DFT results

Crystal; Space group; Case; experiment; Theory; Remark; Volume [Å³/atom]
Se5Te2Zn7; R3m; -; -; r2SCAN meta-GGA; -; 24.4
intermetallic PdGaSn; R3m; -; -; PET-OMat-S (machine-learned potential); -; 19.7
ε-AuSn2; -; -; volume 23.72 Å³/atom (diffraction); DFT (PBEsol); -; 24.0
Ge3Si3Sn4; Imm2; -3% biaxial strain in the (001) plane; -; DFT (PBEsol); -; 25.4
intermetallic Hf5AlRh4; P4/mmm; -; -; DFT (PBEsol); -; 17.1
intermetallic CoNi3Pd2; P3m1; -; -; DFT (PBEsol); -; 12.0
LiFeSe2 (lithium iron selenide); I-42d; -; -; DFT (PBEsol); not the ground state; 20.9
Ti2Te3 (titanium telluride); R-3; -1.5% biaxial strain in the (10-10) plane; -; r2SCAN meta-GGA; -; 24.8
infinite-layer LaNiO2; -; -; -; AM05+U; -; 12.6
InGa3Al2N6 (indium gallium aluminum nitride); R3; -1% biaxial strain in the (11-20) plane; -; PET-OMat-S (machine-learned potential); -; 11.8
K2PdH6 (potassium palladium hydride); Fm-3m; -; -; r2SCAN meta-GGA; -; 14.9
WZ indium(III) arsenide; -; +0.8% biaxial strain in the (10-10) plane; unstrained InAs (F-43m): volume 27.79 Å³/atom (diffraction); SCAN+rVV10; -; 28.3